Crystal & Symmetry & expt. & Method & Remark & Result \\
\hline
vacancy-ordered double perovskite Rb2SnCl6 & Fm-3m & optical gap 4.42 eV (powder, diffuse reflectance) & vdW-DF-cx & - & calculated smallest direct gap 2.029 eV \\
BaOsRuO$_{6}$ & P312 & - & HSE06 & doubtful & calculated smallest direct gap 1.448 eV; largest spin moment on one atom 1.973 μB \\